First-principles data

PET-OMat-S (machine-learned potential) gives Mn3FePd3Ni (Imm2) (remark: not the ground state) a modulus of rigidity (Hill average) of 52.76 GPa and an E_VRH of 139.4 GPa.

HSEsol gives MoSSe (P6_3mc) a computed minimum vertical band gap of 2.120 eV.

LDA predicts that Sr2NbTiO6 (P4/mmm) has a theoretical density of 5.679 g cm⁻³, an average nearest-neighbor distance of 2.104 Å, an a-axis lattice constant of 3.921 Å, a lattice parameter c of 7.835 Å and a mean bond length between the Ti site and its 6 nearest neighbours of 1.957 Å.

r2SCAN predicts that Ta5W2C7 (R-3m) (pressurized to 10 GPa) has a DOS within ~0.4 eV of E_F of 0.335 states/eV per atom.

PET-OMat-S (machine-learned potential) predicts that GaAl2 (P-3m1) (remark: without LO-TO splitting) has a highest phonon wavenumber at q = 0 (without LO–TO splitting) of 270 cm^-1.

PBE+D3(BJ) predicts that ilmenite-type MgSnO3 (R-3) has a modulus of rigidity (Hill average) of 76.51 GPa, an E_VRH of 193.9 GPa, an elastic stiffness coefficient c11 of 272.2 GPa, an elastic stiffness coefficient c12 of 109.9 GPa and an elastic stiffness coefficient c13 of 71.79 GPa.

PBEsol gives caesium bismuth bromide (Cs3Bi2Br9) (P-3m1) (uniaxially strained by +3% along [1-100]) (remark: without LO-TO splitting) a highest phonon wavenumber at q = 0 (without LO–TO splitting) of 187 cm^-1. In experiments on unstrained Cs3Bi2Br9 (trigonal (I), P-3m1), the highest zone-centre phonon is 192 cm⁻¹ (powder, 300 K, Raman).

PBEsol predicts that IrNiGeSi (Pmn2_1) has a DOS within ~0.2 eV of E_F of 0.182 states/eV per atom.

PET-OMat-S (machine-learned potential) predicts that Li3CaMnAs3 (R-3) has a minimum optical phonon frequency ω_min at the Γ point (imaginary modes negative) of 85.87 cm^-1.

PET-OMAD-S+D3(BJ) (machine-learned potential) gives HfPtS4 (P2/m) a minimum optical phonon frequency ω_min at the Γ point (imaginary modes negative) of -72.14 cm^-1.

LDA predicts that YInGa2O6 (P-3m1) (on the lattice of ScInGa2O6) has a computed E_g of 2.2 eV.

PBEsol gives tetragonal hafnium(IV) oxide (+1.5% equibiaxial strain in (001)) an out-of-plane strain normal to (001) of -0.568 %.

PET-OMat-S (machine-learned potential) gives Ca3Pb (Pm-3m) (+1% equibiaxial strain in (110)) a strain energy of 1.194 meV/atom and an average in-plane stress (tensile positive) of 0.563 GPa.

PBE gives NaBiSSe (I4_1md) (-1% equibiaxial strain in (110)) (remark: doubtful: the k-points may have missed a band edge, or a crossing of bands) a CBM effective mass of 0.13 m0.

PBE gives FeCoAl2 (Pmc21) a theoretical density of 5.608 g cm⁻³, an average nearest-neighbor distance of 2.473 Å, an a-axis lattice constant of 4.094 Å, a cell parameter along the b axis of 5.021 Å, a lattice parameter c of 4.861 Å and a mean bond length between the Al site and its 2 nearest neighbours of 2.484 Å.

LDA gives tetrataenite (NiFe) (pressurized to 15 GPa) a minimum optical phonon frequency ω_min at the Γ point (imaginary modes negative) of 233.6 cm^-1.

RPBE predicts that CoPd (R-3m) (uniaxially strained by -1.5% along [0001]) has a DOS within ~0.2 eV of E_F of 1.081 states/eV per atom, a Fermi-surface average of v_F of 3.539 10⁵ m/s, a spin polarization near E_F of -75.61 % and a largest local magnetic moment (spin contribution) of 1.898 Bohr magnetons. In the lab, unstrained CoPd (phase not stated) shows an ordered moment of 2 μB (for Co, neutron diffraction).

GFN1-xTB (tight binding) predicts that B4N3P (Pmm2) (remark: without LO-TO splitting) has a highest phonon wavenumber at q = 0 (without LO–TO splitting) of 1514 cm^-1.

GFN1-xTB (tight binding) gives GeSi9 (Imm2) a computed E_g of 0.4 eV.

PBEsol predicts that Cd2ZnSe3 (P3m1) (+1.5% equibiaxial strain in (11-20)) has an a-axis lattice constant of 4.217 Å, a lattice parameter c of 21.07 Å, a theoretical density of 5.479 g cm⁻³, an average nearest-neighbor distance of 2.551 Å, a minimum first-shell distance around Zn of 2.460 Å and a longest Zn–X distance (X = first-shell neighbor) of 2.547 Å.

HSE06@PBE predicts that K2Sn2Se5 (C2/c) has a computed E_g of 1.6 eV.

HSE06 gives Si2GeO6 (C222) a computed minimum vertical band gap of 6.609 eV.

PBE gives ScRuP (P-62m) (-2% biaxial strain in the (0001) plane) an a-axis lattice constant of 6.429 Å, a lattice parameter c of 3.694 Å, a theoretical density of 6.668 g cm⁻³, an average nearest-neighbor distance of 2.516 Å, a minimum first-shell distance around P of 2.427 Å and a longest P–X distance (X = first-shell neighbor) of 2.676 Å.

SevenNet-l3i5 (machine-learned potential) predicts that Bi3TiAl2O9 (P4/mmm) (remark: without LO-TO splitting) has a highest phonon wavenumber at q = 0 (without LO–TO splitting) of 697 cm^-1.

PBE predicts that Zr5CuPb3 (P6_3/mcm) (-1% equibiaxial strain in (0001)) has an a-axis lattice constant of 8.696 Å, a lattice parameter c of 5.989 Å, a theoretical density of 9.664 g cm⁻³, an average nearest-neighbor distance of 2.856 Å, a minimum first-shell distance around Cu of 2.702 Å and a longest Cu–X distance (X = first-shell neighbor) of 2.994 Å.

PBE gives BaSrCl4 (P4/mmm) a mean atomic volume of 31 Å^3/atom.

HSE06 predicts that SnPb2S3 (Immm) (+3% equibiaxial strain in (001)) has a computed E_g of 0.2 eV.

PBEsol predicts that KRbY2Cd2As4 (Cm) (+1.5% equibiaxial strain in (001)) (remark: doubtful) has a CBM effective mass of 0.34 m0.

PBE+D3(BJ) predicts that Ga4TeSe3 (P3m1) (uniaxially strained by -1.2% along [11-20]) has a CBM effective mass of 0.10 m0.

r2SCAN gives aluminum(III) oxide (Al2O3) (Pna2_1) (-2.4% equibiaxial strain in (010)) (remark: doubtful) a harmonic mean of the directional hole effective masses of 1.692 m0.

PET-MAD-S 1.6 (machine-learned potential) predicts that InScAl2N4 (P3m1) (remark: without LO-TO splitting) has a highest phonon wavenumber at q = 0 (without LO–TO splitting) of 773 cm^-1.

MACE-MPA-0 (machine-learned potential) predicts that Ag6TeSe5 (P3m1) (-4.5% (0001) biaxial strain, out-of-plane dimension fixed) has a strain energy of 29.18 meV/atom and an average in-plane stress (tensile positive) of -4.401 GPa.